[DFT-HSE06] GaAsS4 (space group I-4) (remark: without LO-TO splitting): highest zone-center phonon frequency = 423 cm-1
[CHGNet 0.3.0+D3(BJ) (machine-learned potential)] β-tetrathiafulvalene (C6H4S4), at 0.5 GPa (remark: without LO-TO splitting): highest zone-center phonon frequency = 3276 cm-1
[PET-OMat-S (machine-learned potential)] NpS2 (space group P4/nmm) (remark: without LO-TO splitting): highest zone-center phonon frequency = 276 cm-1
[DFT-r2SCAN] Ga3NAs2 (space group I-4m2) (remark: without LO-TO splitting): highest zone-center phonon frequency = 452 cm-1
[optB88-vdW] CBrN (space group I4mm), at 4 GPa (remark: without LO-TO splitting): highest zone-center phonon frequency = 2177 cm-1; vs measured: CBrN (Pmmn) at ambient pressure: highest zone-centre phonon = 2190 cm⁻¹ (polycrystal, 78 K, Raman)
[SevenNet-0 (machine-learned potential)] Fe6Pt3PdNi2 (space group P4/mmm) (remark: without LO-TO splitting): highest zone-center phonon frequency = 281 cm-1
[MACE-MPA-0 (machine-learned potential)] Ag2CdSiSe2Te2 (space group C2) (remark: without LO-TO splitting): highest zone-center phonon frequency = 340 cm-1
[PET-OMat-S (machine-learned potential)] InCuPbS3 (space group Cmcm) (remark: without LO-TO splitting): highest zone-center phonon frequency = 305 cm-1
[rVV10] As2Sb2Te3 (space group R-3m) (remark: without LO-TO splitting): highest zone-center phonon frequency = 194 cm-1
[PET-OMat-S (machine-learned potential)] AgIrCu2Al2 (space group Fmm2) (remark: without LO-TO splitting): highest zone-center phonon frequency = 380 cm-1
[MACE-MPA-0 (machine-learned potential)] Cd5PbS5Te (space group P3m1) (remark: without LO-TO splitting): highest zone-center phonon frequency = 270 cm-1
[EAM (force field)] Fe2PtAgNi4 (space group P4/mmm) (remark: without LO-TO splitting): highest zone-center phonon frequency = 264 cm-1
[PET-OMat-S (machine-learned potential)] Ti4GeN2 (space group Cmcm) (remark: without LO-TO splitting): highest zone-center phonon frequency = 570 cm-1
[DFT (LDA)] Y6FeAs2 (space group P-62m) (remark: without LO-TO splitting): highest zone-center phonon frequency = 195 cm-1
[rigid-ion Morse (force field)] ZnSnO3 (space group R32) (remark: without LO-TO splitting): highest zone-center phonon frequency = 771 cm-1
[SevenNet-l3i5 (machine-learned potential)] Ba4CuNiF12 (space group C2/m) (remark: without LO-TO splitting): highest zone-center phonon frequency = 519 cm-1
[DFT-HSE06] Pd4Ag2AlZn (space group P4/mmm) (remark: without LO-TO splitting): highest zone-center phonon frequency = 288 cm-1
[MACE-MPA-0 (machine-learned potential)] CrPtAl (space group P63/mmc) (remark: not the ground state; without LO-TO splitting): highest zone-center phonon frequency = 334 cm-1
[EAM (force field)] FePd3Ni4 (space group I4/mmm) (remark: without LO-TO splitting): highest zone-center phonon frequency = 262 cm-1
[rVV10] Pb2H2Cl4 (space group P21/c) (remark: without LO-TO splitting): highest zone-center phonon frequency = 2151 cm-1
[DFT-r2SCAN] Mg3CdZnSeTe4 (space group Cm) (remark: without LO-TO splitting): highest zone-center phonon frequency = 279 cm-1
[PET-MAD-S 1.6 (machine-learned potential)] Sc2AuAl (space group P4/mmm) (remark: without LO-TO splitting): highest zone-center phonon frequency = 271 cm-1
[PET-OMat-S (machine-learned potential)] TmMn2Sn2 (space group I4/mmm) (remark: without LO-TO splitting): highest zone-center phonon frequency = 236 cm-1
[DFT-PBEsol] V9Nb4 (space group R-3m) (remark: without LO-TO splitting): highest zone-center phonon frequency = 357 cm-1
[PET-OMAD-S+D3(BJ) (machine-learned potential)] In2GaAlSb4 (space group R3m) (remark: without LO-TO splitting): highest zone-center phonon frequency = 319 cm-1
[MACE-MPA-0+D3(BJ) (machine-learned potential)] Au2HgGeS4 (space group Pmn21) (remark: without LO-TO splitting): highest zone-center phonon frequency = 339 cm-1
[MACE-MPA-0 (machine-learned potential)] MnRhNi6 (space group Fmmm) (remark: without LO-TO splitting): highest zone-center phonon frequency = 251 cm-1
[DFT-r2SCAN] InAl2Sb3 (space group Imm2), +2.25% shear strain between [010] and [100] (remark: without LO-TO splitting): highest zone-center phonon frequency = 311 cm-1
[DFT-r2SCAN] ScInGaAlS6 (space group R3) (remark: without LO-TO splitting): highest zone-center phonon frequency = 348 cm-1
[PET-MAD-S 1.6 (machine-learned potential)] Mg3HgTi4N8 (space group P1) (remark: without LO-TO splitting): highest zone-center phonon frequency = 755 cm-1
[rev-vdW-DF2] CaSnCl4 (space group C2/m) (remark: without LO-TO splitting): highest zone-center phonon frequency = 241 cm-1
[PET-OMat-S (machine-learned potential)] La3RuSn (space group Pm-3m) (remark: without LO-TO splitting): highest zone-center phonon frequency = 121 cm-1